Simulation summary

Within mBEEF, rhombohedral BaCaPtAl in R3m is found to have a formation energy per atom of -0.69 eV/atom.

Hg2STe in P3m1 was studied in Stillinger-Weber (force field) (remark: without LO-TO splitting), where its highest optical phonon frequency at Γ equals 330 cm-1.

trigonal ordered Cs0.5Na0.5ZnP in P-3m1 was studied in hybrid DFT (HSE06), where its theoretical band-gap energy equals 1.34 eV.

monoclinic TaPtGe in P21/m was studied in DFT (r2SCAN), where its DOS near EF (about ±0.2 eV) equals 0.345 states/eV per atom, its Voigt–Reuss–Hill shear modulus equals 74.07 GPa, its Hill Young's modulus EH equals 197.1 GPa, its VRH Poisson's ratio equals 0.330, its longitudinal sound velocity vl (polycrystalline) equals 4.366 km/s and its transverse sound velocity vt of the polycrystalline aggregate equals 2.198 km/s.

tetragonal AlHCl in I4/mmm was studied in DFT (r2SCAN), where its lowest zone-center optical phonon frequency (negative if imaginary) equals -38.17 cm-1, its one-third of the trace of the high-frequency dielectric tensor equals 3.623, its direction-averaged n(0) equals 1.903 and its ne − no equals -0.314.

Within DFT (LDA), tetragonal CsK2TeH in P4/mmm is found to have a cell volume per atom of 31.2 A^3/atom.

When unstrained Cd3ZnO4 (alloy, Fm-3m) is measured, the optical gap is 2.8 eV. Within HISS, Cd3ZnO4 in P-43m (+1% biaxial strain in the (110) plane) is found to have a theoretical direct band gap of 2.007 eV, an E_strained − E_unstrained of 1.524 meV/atom and an average of the two in-plane principal stresses (tension taken as positive) of 1.661 GPa.

Within DFT-PBEsol, rhombohedral TaMo6 in R-3m (-2% (0001) biaxial strain) is found to have a cell volume per atom of 15.3 A^3/atom.